First-principles data

DFT (PBE) predicts that Y2PS (space group P4/mmm) has an average volume per atom of 21.9 Å³/atom.
Measurements on LiF (Fm-3m) find an ionisation energy of 12 eV (approximate value, top of F 2p valence band). DFT (PBE) predicts that B1 lithium fluoride (001) (film thickness 13.7 Å) has an E_vac − E_VBM of 7.65 eV.
DFT (PBEsol) gives a two-dimensional crystal of BiSbSe2Te (space group R3m, rhombohedral) (thickness of 2 layers) a CBM depth below vacuum of 4.83 eV.
LAK predicts that PbNCSCl (space group P21/m, monoclinic) (remark: doubtful: it includes the strain energy of another functional's geometry) has an enthalpy of formation of -0.55 eV atom⁻¹.
vdW-DF gives the (010) surface of PdNiSi2 (space group Pmn21) (5.4 Å film) a WF of 4.87 eV.
DFT (PBE) gives the neutral V_Si defect in β-tungsten disilicide (27 atoms/cell) a mean radial shift ⟨Δr⟩ of the defect's first neighbours (negative if inward) of -0.041 Å and a largest displacement magnitude among host-lattice atoms of 0.191 Å.
r2SCAN meta-GGA gives the Ti_Mn defect (site 1 of 2) in Mn3Co3Sn2 (space group Amm2, orthorhombic) (16.7% Ti substitution) (remark: doubtful) a N(E) within ~0.4 eV of E_F of 0.638 states/eV per atom, a spin polarization around the Fermi energy of -37.85 %, a M_tot per cell of 25.72 μ_B and a maximum site-projected spin moment of 3.370 μ_B.
When SiO2 (phase not stated) is measured, the mean surface energy is 0.287 J/m². DFT-LDA predicts that the (110) surface plane of stishovite (silica) (film thickness 14.8 Å) (remark: doubtful: it includes the strain energy of another functional's geometry) has a surface formation energy of 1.63 J m-2.
As measured, C (graphene, P63/mmc) has a work function of 4.6 eV (monolayer). rVV10 predicts that a two-dimensional crystal of carbon (space group R-3m, rhombohedral) (thickness of 2 layers) (remark: doubtful) has a WF of 4.33 eV.
PBE+D3(BJ) predicts that a sheet of BiSbI6 (space group R3) (2 layers) has an E_vac − E_VBM of 6.13 eV.
DFT (PBE) gives Au2SbAsO8 (space group C2, monoclinic) an average volume per atom of 17.8 Å³/atom.
In experiments on the (0001) surface of Ru (P63/mmc), the work function is 5.52 eV (single crystal, (0001) face, photoemission). DFT (PBE) predicts that hcp ruthenium (0001) (space group P63/mmc, hexagonal) (film thickness 10.7 Å) has a WF of 4.93 eV.
Experimentally, WS2 (R3m) has an ionisation energy of 5.74 eV (film, 1 layer). rev-vdW-DF2 predicts that a two-dimensional crystal of tungstenite (tungsten disulfide) (space group P63/mmc, hexagonal) (thickness of 2 layers) has an E_vac − E_VBM of 5.55 eV.
In experiments on bulk GaP (zincblende, F-43m), the band gap is 2.25 eV (300 K). DFT (PBEsol) predicts that the (110) surface of zinc-blende GaP (space group F-43m) (11.7 Å film) has a calculated band gap of 1.12 eV.
HSE06@PBE gives the (100) surface of GaAl4As5 (space group Imm2) (4.1 Å film) a CBM depth below vacuum of 3.42 eV.
r²SCAN+rVV10 gives a two-dimensional crystal of BiInSb2Te6 (space group Cm, monoclinic) (1 monolayer) (remark: doubtful) a CBM depth below vacuum of 4.63 eV.
DFT (PBE) gives HfZrTiSiO8 (space group Imm2, orthorhombic) a hole effective mass m_h* harmonically averaged over directions of 1.802 m₀.
PBE+D3(BJ) predicts that a two-dimensional crystal of In2SeS (space group P-3m1, trigonal) (thickness of 3 layers) has an average nearest-neighbor distance of 2.596 Å, a thickness t measured between outermost atomic centres of 21.71 Å and a mean interlayer distance of 8.220 Å.
HSEsol predicts that ferroelectric cesium dihydrogen phosphate has a calculated largest gap near E_F of 6.980 eV and a calculated electronic gap between occupied and empty levels of 6.980 eV.
DFT-LDA gives GaAlP2 (100) (space group P-4m2, tetragonal) (film thickness 9.6 Å) an average nearest-neighbor distance of 2.323 Å, a film thickness t from the outermost nuclear positions of 8.050 Å and a minimum atomic pair distance r_min of 2.299 Å.
SevenNet-0 (machine-learned potential) gives corundum-type indium oxide (0001) (film thickness 9.7 Å) a surface formation energy of 0.96 J m-2.
DFT-LDA predicts that Si2CGe (space group R3m, rhombohedral) has a N(E) within ~0.4 eV of E_F of 0.196 states/eV per atom.
DFT (PBEsol) predicts that Li2NbBiO6 (11-20) (space group R-3, rhombohedral) (film thickness 7.8 Å) has a calculated smallest direct gap of 1.053 eV.
r²SCAN+D3(BJ) gives the Br_Se defect (next to 3 Mo) in Mo3WS4Se4 (space group R3m, rhombohedral) (1/8 substitution) a calculated largest gap near E_F of 0.364 eV and a calculated electronic gap between occupied and empty levels of 0.000 eV.